DFT results

Compound & Space group & System & lab value & Theory & Remark & Result \\
\hline
ErCl$_3$ & C2/m, #12 & - & - & HSE06+D3 & - & volume per atom 29 Å3/atom \\
Ba$_6$SbB$_3$S$_{12}$ & P2$_1$/c, #14 & lattice parameters and atomic positions from r2SCAN+rVV10 & - & G0W0 and the Bethe-Salpeter equation, for the lowest exciton, which may be dark or indirect & - & calculated optical (excitonic) gap 3.46 eV \\
B1 AgCl & - & - & volume 21.33 Å³/atom (diffraction) & HSE06+D3 & - & volume per atom 21 Å3/atom \\
half-Heusler MnNiSb & F-43m & - & ordered moment 3.85 μB (for Mn, XMCD sum rules), ordered moment 0.19 μB (for Ni, 15 K, polarized neutron scattering) & HSEsol & - & local spin moment on Mn 4.09 μB; local spin moment on Ni 0.10 μB \\
rock-salt RbF & Fm-3m & - & bulk modulus 27.3 GPa (298 K) & PET-OMAD, Reuss's bound at 300 K, on a structure that the potential relaxed and DFT didn't & - & bulk modulus 23 GPa \\
rock-salt CaO & Fm-3m & - & static permittivity 11.96 & r²SCAN+rVV10 & - & static relative permittivity 14 \\
åkermanite (Ca$_2$MgSi$_2$O$_7$) & - & - & refractive index 1.65 (akermanite, at 589 nm, single value), size of the birefringence 0.008 (åkermanite) & LDA & of the electrons alone, at long wavelengths & refractive index 1.72; birefringence 0.00918 \\
kamiokite (Fe$_2$Mo$_3$O$_8$) & - & - & volume 11.20 Å³/atom (diffraction) & AM05 & - & volume per atom 11 Å3/atom \\
α-CsCl & Pm-3m & - & formation enthalpy -443.04 kJ/mol (298 K) & PBEsol & - & E$_f$ -2.0 eV/atom \\
Ru$_2$VSi & Fm-3m, #225 & - & - & vdW-DF2 & - & E$_f$ -0.4 eV/atom \\
cubic perovskite KMnF$_3$ & Pm-3m, #221 & - & - & HSE06 & - & calculated minimum direct energy gap 5.20 eV \\
Fe2TiO4 & Imma & - & Fe2TiO4 (phase not stated): ordered moment 4.2 μB (for Fe, 4.2 K) & vdW-DF3-opt2 & - & local spin moment on Fe 3.12 μB \\
Bi$_2$CdS$_4$ & C2/m, #12 & - & - & BLYP & - & volume per atom 29 Å3/atom \\
bixbyite In$_2$O$_3$ & Ia-3, #206 & - & a = 10.11 Å (cubic) & B3LYP & - & a-axis lattice constant 10.241 angstrom \\
Zn$_3$P$_2$S$_8$ & P-4n2, #118 & - & volume 21.31 Å³/atom (diffraction) & revPBE+D3 & - & volume per atom 20 Å3/atom \\
calcite-type manganese carbonate & - & - & volume 10.32 Å³/atom (diffraction) & vdW-DF3-opt2 & - & volume per atom 10 Å3/atom \\
EuCd$_2$P$_2$ & P-3m1, #164 & - & band gap 1.23 eV (4 K, infrared transmission edge) & r²SCAN0 & - & calculated minimum direct energy gap 1.90 eV \\
zinc-blende BAs & - & - & zone-centre TO phonon 704 cm⁻¹ (zincblende, 11B-dominated mode in natural-isotope BAs, no LO-TO splitting observed, Raman spectroscopy) & r²SCAN+D4 & - & TO phonon frequency at Γ 706 cm-1 \\
L21 Ru$_2$TiSn & - & - & - & HSEsol & - & volume per atom 15 Å3/atom \\
YbB$_6$ & Pm-3m, #221 & - & a = 4.147 Å (single crystal, nominal composition, not analysed) & AM05 & - & a-axis lattice constant 4.095 angstrom \\
RhPb & P6/mmm, #191 & - & volume 20.61 Å³/atom (diffraction) & SCAN & - & volume per atom 21 Å3/atom \\
delafossite CuAlO$_2$ & R-3m, #166 & - & - & BLYP & - & E$_f$ -2.2 eV/atom \\
α-NaFeO2-type KBiSe$_2$ & - & - & a = 4.264, c = 23.029 Å (298 K, diffraction) & MS2 & - & a-axis lattice constant 4.256 angstrom; c 23.050 angstrom \\
marcasite-type RuP$_2$ & Pnnm, #58 & r²SCAN-relaxed geometry & band gap 1.0 eV (powder, 300 K, handbook value) & G0W0 and the Wannier-Mott model, for the lowest exciton, which may be dark or indirect & estimated for the indirect exciton, with the direct one at 1.36 eV, and with the binding by the Wannier–Mott model & calculated optical (excitonic) gap 0.93 eV \\